| Crystal | Space group | System | experimental value | Theory | Remark | Result |
|---|---|---|---|---|---|---|
| TiNb2Pt | P42/mmc | Hf substituting for Ti, 1 in 8 | - | r²SCAN+SOC | - | mean density of states in a window of roughly ±0.4 eV centred on E_F 0.795 states/eV per atom |
| Sn6S5 | C2/m | - | - | HSE06 hybrid DFT | - | calculated energy gap 0.00 eV |
| Y3ZnGa2 | P4/mmm | (110) facet, d_slab = 7.4 Å | - | SevenNet-l3i5 (machine-learned potential) | doubtful: the cell's symmetry or starting geometry may have kept it from a lower structure | surface energy γ 0.75 J/m² |
| BaAuGe | P63/mmc | - | - | HISS | - | mean density of states in a window of roughly ±0.4 eV centred on E_F 0.593 states/eV per atom |
| MoMnFeGa | F-43m | - | - | HSE06 hybrid DFT | - | mean density of states in a window of roughly ±0.2 eV centred on E_F 0.053 states/eV per atom |
| PuOCl | P4/nmm | - | volume 18.22 Å³/atom (diffraction) | DFT (PBEsol) | - | mean atomic volume 17.2 Å³/atom |
| YAgSn | P63mc | (10-10) facet, d_slab = 8.1 Å | - | HSE06 hybrid DFT | - | work function Φ 4.40 eV |
| ZrTi4VN6 | P1 | neutral antisite vanadium on the Ti sublattice (site 4 of 4), 36-site supercell | - | r²SCAN+D3(BJ)-ATM | - | mean density of states in a window of roughly ±0.4 eV centred on E_F 0.402 states/eV per atom |
| La2Zn6SiGe | Amm2 | - | - | DFT (PBEsol) | - | K_0 87 GPa |
| Zr4NiGe | I422 | (100) facet, d_slab = 9.7 Å | - | HSE06 hybrid DFT | - | work function Φ 2.92 eV |
| CaLaCuTe3 | Cmcm | neutral antisite Cu on the Te sublattice (6-fold site), 36-site supercell | - | AM05 | - | calculated largest eigenvalue gap in the neighborhood of the Fermi level 0.544 eV; calculated highest occupied to lowest unoccupied eigenvalue gap 0.000 eV |
| Nb4Co3IrPb4 | P-43m | - | - | DFT (PBEsol) | - | transverse acoustic velocity v_T in polycrystalline form 2.297 km s⁻¹; Debye temperature from elastic constants 289.8 K |